DFT results

M'-YTaO4 (010) surface [P2/c, monoclinic], 10.8-Å-thick slab by DFT (PBEsol) -> ionization potential 7.62 eV
monoclinic In2Ga2P2SbAs [Pm, monoclinic] by DFT (PBEsol) -> computed band gap 0.00 eV
hexagonal MgZnSe2 [P63mc, hexagonal], neutral v_Se (next to 1 Mg and 3 Zn), supercell of 32 atoms by DFT-LDA -> computed widest gap near the Fermi level 1.071 eV, computed gap between filled and empty levels 1.071 eV
BaCu2As2 [I4/mmm], Pd substituting for Cu, 1 in 10 by DFT-LDA -> density of states within about 0.4 eV of the Fermi level 0.438 states/eV per atom
tetragonal VAu4 (110) surface [I4/m, tetragonal], 13.8-Å-thick slab by rSCAN (remark: doubtful: it includes the strain energy of another functional's geometry) -> surface energy 1.11 J/m²
In2NAs [P3m1], (11-20) surface, 3.9 Å film by DFT (PBE) -> mean distance to the nearest neighbour 2.207 Å, distance between the film's outermost nuclei 3.225 Å, shortest distance between two atoms 2.069 Å
orthorhombic Al4PAs2Sb [Pmm2, orthorhombic] by GFN1-xTB (tight binding) -> volume 22.3 Å³ per atom
chalcopyrite MgSiP2 (110) surface, 12.2-Å-thick slab by HSE06@PBE -> computed smallest direct gap 1.910 eV [lab value: bulk MgSiP2 (chalcopyrite, I-42d): band gap 2.34 eV (UV-vis-NIR transmittance)]